First-principles data

MgPt in P213 by PBE (remark: doubtful: it includes the strain energy of another functional's geometry) → formation enthalpy -0.7 eV per atom; vs lab value: formation enthalpy -157 kJ/mol (give or take 0.022, at 298 K, by solution calorimetry)
ordered ZnTe0.5Se0.5 in P-4m2, +1% biaxial strain in the (100) plane by mBJ → calculated bandgap energy 2.0 eV; vs lab value: unstrained ZnTe0.5Se0.5 (alloy, F-43m): band gap 2.12 eV
Hf2Zr2AuCu in C2/m by PET-OMat-S (machine-learned potential) → V/N 20 Å^3/atom
AuSbV2O7 in C2, -1.5% biaxial strain in the (001) plane by LDA+U (remark: doubtful) → electron band mass 1.87 mₑ
In2S2Se in P-3m1 by PBEsol → DOS near E_F (about ±0.2 eV) 0.331 states/eV per atom
Sn7Si5 in P3m1 by PET-OMAD-S (machine-learned potential) → V/N 28 Å^3/atom
trigonal Se in P3121 by PBE+D3(BJ) (remark: doubtful: it relaxed to a cell whose proportions differ from the given one's by over 8%) → hole conductivity effective mass (directional harmonic mean) 0.233 mₑ; vs lab value: hole mass 1.4 m_e (trigonal, density-of-states)
CdZn2S3 in P3m1, on the lattice of CdZn2Se3 by LDA → G_Hill 27.32 GPa, Young's modulus (Voigt–Reuss–Hill average) 66.23 GPa, c11 76.54 GPa, c12 20.00 GPa, c13 15.04 GPa
Hf2Ti3SiCN3 in Imm2, at 4.5 GPa by PBE → V/N 12 Å^3/atom
Ag2H6SeSO10 in P1 by r2SCAN → G_Hill 7.15 GPa, Young's modulus (Voigt–Reuss–Hill average) 19.98 GPa, Poisson's ratio (Voigt–Reuss–Hill average) 0.396, polycrystalline longitudinal sound velocity 3.441 km s⁻¹, polycrystalline transverse sound velocity 1.426 km s⁻¹
Hf5Co9As7 in Amm2 by PBE → V/N 14 Å^3/atom
Fe7Ru in P-6m2 by PBEsol → V/N 10 Å^3/atom
Ti2Ta2Ru5Al in Amm2, +1% uniaxial strain along [001] by MACE-MPA-0 (machine-learned potential) → V/N 15 Å^3/atom
Mn2Co3Ni3 in Pmm2, +4.5% shear strain between [100] and [001] by PBEsol → calculated bandgap energy 0.0 eV
Al2Sn2O7 in C2/m by r2SCAN → calculated direct band gap 2.386 eV
ordered WSe1.5S0.5 in Cm, +1.5% biaxial strain in the (100) plane by r2SCAN+rVV10 → electron band mass 0.48 mₑ